Computed values

MACE-MPA-0+D3(BJ) (machine-learned potential) gives AgNCO (Cmcm) (-0.8% biaxial strain in the (010) plane) an average volume per atom of 15.4 Å³/atom.

PBEsol+DMFT gives VCo3Al2 (P4/mmm, No. 123) a largest long-lived d-shell local moment in the paramagnetic state of 0.445 μB, a maximum instantaneous local moment of a d shell of 1.891 μB and a quasiparticle mass enhancement of 1.668.

vdW-DF2 gives Na3Sr3P2Sb (P-62m) a second-order elastic constant C33 of 76.81 GPa, a second-order elastic constant C44 of 26.76 GPa, a Poisson's ratio (Voigt–Reuss–Hill average) of 0.200, a longitudinal wave velocity of the polycrystalline aggregate of 4.577 km s⁻¹, a transverse elastic wave velocity in the polycrystal of 2.803 km s⁻¹ and a Debye temperature from elastic constants of 300.2 K.

LDA+U predicts that ordered Zn0.25Hg0.75S0.5Se0.5 (C2, No. 5) (remark: doubtful: it includes the strain energy of another functional's geometry) has a formation energy referenced to the I-42d phases of Hg2SSe and Zn2SSe of 7.616 meV per atom.

PET-OMat-S (machine-learned potential) predicts that LiNbPtHg (F-43m, No. 216) (remark: without LO-TO splitting) has a highest optical phonon frequency at Γ of 363 cm⁻¹.

When CaGa2O4 (P21/c) is measured, the volume is 13.29 Å³/atom (diffraction). DFT-r2SCAN predicts that CaGa2O4 (P21) has an average volume per atom of 13.5 Å³/atom.

DFT-r2SCAN predicts that Sc3Se2S (Immm, No. 71) (+2% strain along the [001] axis, no transverse cell relaxation) (remark: without LO-TO splitting) has a highest optical phonon frequency at Γ of 357 cm⁻¹.

DFT-HSE06 predicts that Ca6SeTe5 (C2/m, No. 12) has an average volume per atom of 31.4 Å³/atom.

DFT-r2SCAN gives CdAlAsSe (R3m, No. 160) a formation energy per atom of -0.68 eV atom⁻¹.

DFT-r2SCAN predicts that RbGaPH (P6_3mc, No. 186) has an average electron effective mass of 0.16 m₀.

DFT-r2SCAN predicts that ordered Sn0.25Ge0.5Si0.25Te2 (P-4, No. 81) (remark: doubtful: it relaxed to a cell whose proportions differ from the given one's by over 8%) has a static εr of 11.7.

r2SCAN+SOC gives Mg2YCo2 (I4/mmm, No. 139) a magnetic moment per atom of 0.52 μ_B/atom.

DFT-PBEsol predicts that ordered RbKAgAs0.5P0.5 (Pm, No. 6) has a formation energy per atom of -0.34 eV atom⁻¹.

DFT-PBEsol gives CaZnAsF (P4/nmm) a formation energy per atom of -1.86 eV atom⁻¹.

DFT (LDA) predicts that Y2Ga2Se (C2/m) has an electronic density of states near the Fermi level (within about 0.4 eV) of 0.257 states/eV per atom.

DFT-r2SCAN gives ordered HgSn0.5Si0.5Bi2 (I-4, No. 82) an electronic density of states near the Fermi level (within about 0.2 eV) of 0.126 states/eV per atom.

DFT-r2SCAN predicts that NaSrP (P4/nmm, No. 129) has a harmonic average of the effective mass of holes over crystal directions of 0.337 m₀.

DFT-PBEsol gives ordered AlP0.2Sb0.8 (Imm2, No. 44) a wavenumber of the lowest-lying optical phonon at the Brillouin zone centre (negative if imaginary) of 53.59 cm⁻¹.

DFT-r2SCAN predicts that NbTiFe (Imma, No. 74) (remark: doubtful) has a formation energy per atom of -0.04 eV atom⁻¹.

DFT-PBEsol gives NaSr2AcTeSe3 (Pm) an average volume per atom of 31.0 Å³/atom.

As measured, unstrained LuVO4 (I41/amd) has a band gap of 3.76 eV (optical absorption). DFT-HSE06 gives scheelite-type lutetium orthovanadate (I4_1/a, No. 88) ([100], [001] shear strain component = +1.5%) a calculated Eg of 4.17 eV.

DFT-PBEsol gives ZnGa2STe2Se (P1, No. 1) (+0.8% biaxial strain parallel to (100)) (remark: doubtful) an average high-frequency dielectric constant of 9.157 and a mean long-wavelength refractive index of 3.026.

SevenNet-0 (machine-learned potential) gives ordered Sn0.4Ge0.6 (C2/m, No. 12) an average volume per atom of 28.7 Å³/atom.

MS2 gives RbK4AuP2 (R-3m, No. 166) (remark: doubtful: it includes the strain energy of another functional's geometry) a formation energy per atom of -0.37 eV atom⁻¹.